Formula & Space group & Case & Functional & Remark & Result & measured \\
\hline
Cu$_{3}$K$_{3}$S$_{2}$Se & Cmcm, No. 63 & - & r2SCAN+rVV10 with independent particles and HSE06's gap & - & spread of the onset of absorption between polarisations 2.35 eV; electronic permittivity by independent particles 5.34; limiting solar efficiency of a film 500 nm thick 29.3 %; absorption coefficient at 589 nm 4.97 per μm & - \\
B$_{2}$InIr$_{5}$Lu$_{2}$ & P4/mbm, No. 127 & - & Meep, on r2SCAN & - & contrast of the mask's dense lines 97.3 %; mask's difference in best focus between two pitches 5.7 nm & - \\
filled skutterudite Fe4CeP12 & Im-3 & - & DFT-r2SCAN & - & volume 14 Å³/atom & - \\
TmBiO3 & R3c & - & PBEsol, with the gap widened to HSE06's & 4f levels left out & electronic permittivity with the gap widened to HSE06's 4.4; static permittivity with the gap widened to HSE06's 16.2 & - \\
orthorhombic SmNiC2 & Amm2, No. 38 & - & DFT-r2SCAN & 4f moments left out & magnetic moment 0.0 μB/atom & saturation moment per atom 0.08 μB (orthorhombic Amm2, single crystal, single-crystal magnetisation) \\
β-tellurium(IV) oxide & - & - & G0W0@r2SCAN (with r2SCAN's spin-orbit coupling added) & - & calculated least direct gap by G0W0 with spin-orbit coupling 3.76 eV; calculated excess of the least direct gap over the band gap by G0W0 with spin-orbit coupling 0.00 eV & - \\
GdMnCu4 & Cmmm & (131) surface & DFT-r2SCAN & - & work function 3.8 eV & - \\
beta-copper monoiodide & P$\bar{3}$m1, No. 164 & - & HSE06+D3 & - & formation energy -0.3 eV/atom & CuI (F-43m): formation enthalpy -67.8 kJ/mol (298.15 K) \\
Cs$_{3}$I$_{5}$TeZr & Cmmm, No. 65 & - & r2SCAN+rVV10 & - & volume 47 Å³/atom & - \\
tripotassium orthovanadate & P2$_{1}$3, No. 198 & (110) slab & r2SCAN+rVV10 & - & surface energy 0.4 J/m2 & - \\
half-Heusler PbPdZr & - & temperature: 900, bands: hse06, carriers: electrons, doping: 19 & AMSET without the carriers' screening of phonons (r2SCAN's bands fitted to HSE06's, with spin-orbit coupling) & - & mobility of electrons at 900 K by AMSET 74 cm²/(V s); mobility of electrons at 900 K by AMSET along the second-best axis 74 cm²/(V s); share of polar phonons in the pure crystal's scattering of electrons at 900 K 96 %; rate at which polar phonons scatter electrons in the pure crystal at 900 K 40.1 per ps; mobility with 10¹⁹ electrons per cm³ at 900 K by AMSET 68 cm²/(V s); conductivity with 10¹⁹ electrons per cm³ at 900 K by AMSET 210 S/cm & - \\
Ta5Nb4Ni28 & C2/m & - & r2SCAN, harmonic & - & lowest optical phonon at Γ (negative if imaginary) by r2SCAN 31 cm⁻¹; highest phonon at Γ without the LO shift by r2SCAN 259 cm⁻¹; lowest phonon among the waves that double the cell (negative if imaginary) by r2SCAN 15 cm⁻¹; most imaginary phonon (negative, or 0 if there is none) by r2SCAN 0 cm⁻¹; top of the phonon spectrum by r2SCAN 266 cm⁻¹; mean phonon frequency by r2SCAN 189 cm⁻¹ & - \\
Sn2TaMoO6 & Fm-3m & - & r2SCAN+U & - & largest atomic moment 1.63 μB; magnetisation 0.00 T; lead of parallel spins over the best other order -57 meV per magnetic atom & - \\
Br$_{2}$FSc & Immm, No. 71 & - & vdW-DF-cx & - & formation energy -2.5 eV/atom & - \\
Ag3Cu3Cd3Sb4S12 & R3 & temperature: 300 & Boltzmann equation in PET-MAD, on a structure that the potential relaxed and DFT didn't & - & share of the lattice thermal conductivity that is tunnelling between modes at 300 K by the Boltzmann equation in a learned potential 37.11 %; share of the heat-carrying phonons' scattering that is by four-phonon collisions at 300 K by the Boltzmann equation in a learned potential 22.8 %; free path beyond which half of the heat is carried at 300 K by the Boltzmann equation in a learned potential 17.2 nm; lattice thermal conductivity along a at 300 K by the Boltzmann equation in a learned potential 0.48 W/(m K); lattice thermal conductivity along b at 300 K by the Boltzmann equation in a learned potential 0.48 W/(m K); lattice thermal conductivity along c at 300 K by the Boltzmann equation in a learned potential 0.52 W/(m K) & - \\
Al$_{2}$GaZn & R$\bar{3}$m, No. 166 & - & r2SCAN+rVV10 & - & formation energy 0.0 eV/atom & - \\
BaF$_{12}$Ni$_{4}$ & I4/mmm, No. 139 & - & DFT-r2SCAN & - & magnetic moment 0.0 μB/atom & - \\
SSe$_{3}$ & P3$_{1}$21, No. 152 & temperature: 600, bands: hse06, carriers: holes, doping: 19 & r2SCAN's bands fitted to HSE06's (with spin-orbit coupling) & - & band gap of the bands used, in HSE06 with spin-orbit coupling 2.20 eV & - \\
CsF$_{2}$NbO$_{2}$ & Pc, No. 7 & - & r2SCAN, of the electrons alone, at long wavelengths & - & birefringence 0.301; refractive index 1.822 & - \\
La$_{2}$N$_{4}$OSi$_{2}$ & P2$_{1}$, No. 4 & (20$\bar{1}$) slab & DFT-PBEsol & - & ionization potential 3.9 eV & - \\
Hf$_{2}$MoOZr & P4/mmm, No. 123 & - & DFT-r2SCAN & - & magnetic moment 0.0 μB/atom & - \\
Bi$_{5}$O$_{15}$V$_{3}$ & P1, No. 1 & - & r2SCAN+U & - & bulk modulus 54 GPa & - \\
LiZnInN2 & P-4m2 & - & DFT-HSE06 & - & calculated least direct gap 1.00 eV; calculated band gap with spin-orbit coupling 1.00 eV; density 5.99 g/cm³; energy above competing phases 84 meV/atom & - \\
AlPtTa & F$\bar{4}$3m, No. 216 & - & DFT-HSE06 & - & formation energy -0.8 eV/atom & - \\
B1 barium monoselenide & - & temperature: 300, bands: hse06, carriers: holes, doping: 19 & phonons at Γ and the response to a field (r2SCAN+rVV10) & - & static permittivity, as AMSET was given it 11.9; polar phonon's effective energy 22 meV & - \\
Ca$_{3}$O$_{4}$Y & R$\bar{3}$m, No. 166 & (01$\bar{1}$8) slab & DFT-r2SCAN & - & work function 2.7 eV & - \\
HgOs$_{5}$Ti$_{6}$ & P4/mmm, No. 123 & - & DFT-r2SCAN & - & volume 15 Å³/atom & - \\
orthorhombic silicon diarsenide & - & - & DFT-r2SCAN & - & bulk modulus 18 GPa & - \\
Mg3IrPt2Bi3 & P3m1 & - & r2SCAN+rVV10 & - & volume 22 Å³/atom & - \\
KLaP$_{2}$Se$_{6}$ & P2$_{1}$/c, No. 14 & (100) slab & r2SCAN+rVV10 & - & ionization potential 5.4 eV & - \\
GeNiO$_{7}$Si$_{2}$ & P1, No. 1 & - & r2SCAN+U & the magnetic order is undecided & magnetic moment 0.2 μB/atom & - \\
Al$_{4}$NaO$_{27}$Re$_{4}$W$_{3}$ & Pc, No. 7 & - & r2SCAN, from the optical spectrum & - & plasma energy of the free electrons 3.47 eV & - \\